First-principles data

* MnCo (Pm-3m, no. 221), (110)-oriented surface, 7.9 Å thick film: DFT (PBEsol) net magnetization 1.98 Bohr magnetons per atom
* RuCoNiAl (F-43m), (110) surface, 8.1 Å film: DFT (PBEsol) (remark: doubtful) net magnetization 0.61 Bohr magnetons per atom
* FePtPd2Ni2 (C2, no. 5), (100)-oriented surface, 4.3 Å thick film: DFT (PBE) net magnetization 0.92 Bohr magnetons per atom
* CdCl2-type nickel(II) chloride (R-3m, no. 166): r2SCAN meta-GGA net magnetization 0.67 Bohr magnetons per atom
* cobalt(II) chloride (P-3m1, no. 164), free-standing 2D crystal, 2-layer stack: revPBE net magnetization 1.00 Bohr magnetons per atom
* ZnVF5 (C2/c, no. 15): SCAN net magnetization 0.29 Bohr magnetons per atom
* Nb2WVO8 (Cmm2, no. 35), (010)-oriented surface, 3.4 Å thick film: r2SCAN meta-GGA (remark: not the ground state) net magnetization 0.16 Bohr magnetons per atom
* NiIBr (R3m), sheet, 1 layer: DFT-LDA net magnetization 0.67 Bohr magnetons per atom
* FeCo2, (0001) film, about 12 Å thick ({111} on the underlying cubic axes), with Pd for the outermost Co: PW91 net magnetization 1.53 Bohr magnetons per atom
* TiBrCl (P4/nmm), (100) surface, 11.5 Å film: DFT (PBE) net magnetization 0.67 Bohr magnetons per atom
* TiCrCl6 (C2, no. 5), free-standing 2D crystal, 1 ML: rev-vdW-DF2 net magnetization 0.50 Bohr magnetons per atom
* L10 NiFe (P4/mmm), (101) surface, 12.1 Å film: DFT (PBE) net magnetization 1.64 Bohr magnetons per atom
* CrPtTe2 (P-3m1, no. 164): DFT (PBE) net magnetization 0.78 Bohr magnetons per atom
* FeMoSi2 (P21): DFT (PBE) net magnetization 0.17 Bohr magnetons per atom
* VRu2IrO8 (Pm): revPBE net magnetization 0.04 Bohr magnetons per atom
* Co3NiCu2 (C2/m, no. 12): DFT (PBE) net magnetization 0.93 Bohr magnetons per atom
* MnFeNi2 (I-4m2, no. 119), (100)-oriented surface, 3.6 Å thick film: DFT (PBE) net magnetization 2.11 Bohr magnetons per atom
* PtNi2, (001) slab, film thickness ~12 Å, {110}-oriented with respect to the parent cubic axes, Pd in place of the outermost Ni: DFT (PBE) net magnetization 0.45 Bohr magnetons per atom
* nickel, (0001) slab, t ≈ 8 Å, outermost Ni atoms replaced with Cu: DFT-LDA net magnetization 0.17 Bohr magnetons per atom
* Cd2MnS3 (Imm2, no. 44), (010)-oriented surface, 18.1 Å thick film: DFT (PBE) net magnetization 0.83 Bohr magnetons per atom
* FeSi-type manganese monosilicide: DFT (PBEsol) net magnetization 0.48 Bohr magnetons per atom [lab value: saturation moment per atom 0.2 μB (cubic B20, single crystal, SQUID magnetometry)]
* FeO (Fm-3m): DFT-LDA net magnetization 2.00 Bohr magnetons per atom
* CoAgCuIn (P3m1, no. 156): MS2 net magnetization 0.44 Bohr magnetons per atom
* VFeCoSi (F-43m, no. 216), (110)-oriented surface, 4.0 Å thick film: DFT (PBE) net magnetization 0.05 Bohr magnetons per atom
* CoPd2Ni (Pmm2): DFT (PBEsol) net magnetization 0.80 Bohr magnetons per atom
* Ni3Fe, (111) slab, t ≈ 8 Å, outermost Ni atoms replaced with Co: DFT (PBE) net magnetization 1.55 Bohr magnetons per atom
* CoFe, (001) slab, ≈8-Å-thick layer, film plane {110} in the underlying cubic frame: DFT (PBE) net magnetization 2.21 Bohr magnetons per atom
* L11 NiCu, (10-10)-oriented surface, 5.7 Å thick film: DFT (PBEsol) net magnetization 0.14 Bohr magnetons per atom
* MnFePdSi, (110) slab, slab thickness of about 8 Å: DFT (PBEsol) net magnetization 1.15 Bohr magnetons per atom
* L12 PtNi3, (111)-oriented surface, 10.6 Å thick film: DFT (PBEsol) net magnetization 0.65 Bohr magnetons per atom
* FeCo2Ni2 (I4/mmm, no. 139): DFT (PBE) net magnetization 1.43 Bohr magnetons per atom
* Pd2Ni3 (Immm, no. 71), (001)-oriented surface, 20.3 Å thick film: DFT (PBEsol) net magnetization 0.56 Bohr magnetons per atom